Calculated properties

GaVC2 (P3m1, #156), +3% uniaxial strain along [0001] by SevenNet-l3i5 (machine-learned potential) -> average volume per atom 11.9 Å^3/atom
W2Mo2S3Te5 (Pm), -3.6% biaxial strain in the (001) plane by optB88-vdW (remark: doubtful: the gap is so narrow that the bands may be crossed or inverted) -> calculated smallest direct gap 0.555 eV
Ni3In2Sb2 (Cm), +3% biaxial strain in the (010) plane, other dimensions held by PBE -> mean nearest-neighbour distance 2.638 Å, shortest Ni–neighbor distance in the first coordination shell 2.561 Å, longest Ni–neighbour distance in the first coordination sphere 3.125 Å
InGaS2 (R3m, #160) by PBE+D3(BJ) -> average volume per atom 23.6 Å^3/atom
GaAlSb2 (P3m1, #156) by PBEsol -> average volume per atom 29.0 Å^3/atom
NaInO2 (R-3m, #166), +2.4% biaxial strain in the (0001) plane, other dimensions held by PBE -> strain-induced change in total energy 11.66 meV per atom, average in-plane stress (tensile positive) 5.965 GPa
SiC (P63/mmc) by r2SCAN -> average volume per atom 8.3 Å^3/atom [measured: SiC (R3m): volume = 10.33 Å³/atom (diffraction)]
LuScSi2O7 (C2), +1.2% biaxial strain in the (100) plane by r2SCAN -> electron effective mass 2.27 m_0
PdNi3GeSi (Pmma, #51), at 6 GPa by r2SCAN -> mean density of states in a window of roughly ±0.4 eV centred on E_F 0.515 states/eV per atom
CdZnP2S6 (C2, #5), +2% biaxial strain in the (001) plane, other dimensions held by PBE+D3(BJ) -> electron effective mass 0.28 m_0
Cd3Zn5 (Pmm2) by PET-MAD-S 1.6 (machine-learned potential) (remark: doubtful: it relaxed to a cell whose proportions differ from the given one's by over 8%) -> formation energy per atom 0.07 eV per atom
GeSi9 (R3m, #160), +1.6% uniaxial strain along [0001], other dimensions held by PBEsol -> calculated E_g 0.39 eV
D022 VPd3, -2.4% biaxial strain in the (001) plane by PBE -> mean density of states in a window of roughly ±0.2 eV centred on E_F 0.790 states/eV per atom, average band velocity magnitude at E_F 3.265 10⁵ m/s, spin polarisation of the electronic states near the Fermi level 22.89 %, max. atomic spin moment m_s 0.428 μB
Sc3Ga2AlN6 (Cm, #8), +1.6% biaxial strain in the (100) plane by PBE -> electron effective mass 0.31 m_0
fcc Ag by LDA -> crystal density 11.18 g/cm3, mean nearest-neighbour distance 2.830 Å, a 4.002 Å, ⟨d_NN⟩ (Ag site, 12-fold coordination) 2.830 Å [measured: density = 10.5 g/cm³ (cubic close-packed), a = 4.09 Å (fcc)]
Ni4GeSi3 (P2_1, #4), -4.5% biaxial strain in the (001) plane by PBEsol -> a 4.970 Å, b 5.344 Å, c-axis lattice parameter 7.115 Å, crystal density 6.882 g/cm3, mean nearest-neighbour distance 2.269 Å, shortest Si–neighbor distance in the first coordination shell 2.249 Å
PdGeO2 (R-3m, #166), +2.4% biaxial strain in the (0001) plane by PBEsol -> average volume per atom 12.4 Å^3/atom
D023 ZrAl3 by PET-OMat-S (machine-learned potential) -> second-order elastic constant C44 76.98 GPa, Hill-averaged Poisson ratio 0.198, v_L (polycrystal) 7.021 km/s, v_t (polycrystal) 4.309 km/s, Debye temperature from elastic wave velocities 545.9 K [measured: C44 = 87.2 GPa (295 K), Poisson's ratio = 0.19 (single crystal), Debye temperature = 577 K (single crystal, 295 K, from elastic constants, ultrasonic velocities)]
marcasite-type RuAs2 (Pnnm, #58), +1.5% uniaxial strain along [010], other dimensions held by WC -> lowest zone-center optical phonon frequency (negative if imaginary) 126.2 cm⁻¹
La3ReO8 (Cmcm, #63), +1% uniaxial strain along [100] by PBEsol -> longest Re–neighbour distance in the first coordination sphere 1.942 Å, mean strain normal to the load axis -0.404 %
ScMn2Sb2 (P-3m1), +2.4% biaxial strain in the (0001) plane by MACE-MPA-0 (machine-learned potential) -> strain-induced change in total energy 3.631 meV per atom, average in-plane stress (tensile positive) 0.807 GPa
WNb2VO8 (Pm, #6), +3% uniaxial strain along [100] by PBE -> mean density of states in a window of roughly ±0.4 eV centred on E_F 0.577 states/eV per atom, max. atomic spin moment m_s 0.000 μB
calcite-type NaNO3 by PBEsol -> a 5.118 Å, c-axis lattice parameter 16.55 Å, crystal density 2.257 g/cm3, mean nearest-neighbour distance 1.487 Å, shortest Na–neighbor distance in the first coordination shell 2.404 Å, longest Na–neighbour distance in the first coordination sphere 2.404 Å [measured: a = 5.071, c = 16.818 Å (calcite type (NaNO3 structure), hexagonal cell, 296 K), density = 2.257 g/cm³ (trigonal)]
Hg2WO4 (C2/c, #15) by r²SCAN+rVV10 -> orientationally averaged effective hole mass (harmonic average) 0.594 m_0
HfTiNb2N4 (P2/m, #10) by PBEsol -> shortest Nb–neighbor distance in the first coordination shell 2.189 Å, longest Nb–neighbour distance in the first coordination sphere 2.233 Å
GeSi5N8 (Pm, #6), -2.4% biaxial strain in the (001) plane by HSE06@PBE -> calculated E_g 5.60 eV
HfSiO4 (P-3m1, #164) by PBE -> orientationally averaged effective hole mass (harmonic average) 1.374 m_0
LiCo2Ga3O8 (Pmna) by r2SCAN -> magnetization M 0.00 Bohr magnetons per atom
Pb2Si3C3Sn2 (R3m, #160) by LDA (remark: doubtful: it includes the strain energy of another functional's geometry) -> formation energy per atom 0.68 eV per atom
Sc2Sb2S3Te2Se, sheet by PBEsol -> orientationally averaged effective hole mass (harmonic average) 0.182 m_0
Mo2SSe3 (P3m1, #156), +1.5% biaxial strain in the (0001) plane by SevenNet-0+D3(BJ) (machine-learned potential) -> average volume per atom 19.7 Å^3/atom
wurtzite MgS, +0.8% biaxial strain in the (0001) plane by PBE -> average volume per atom 23.2 Å^3/atom [measured: unstrained MgS (Fm-3m): volume = 17.61 Å³/atom (diffraction)]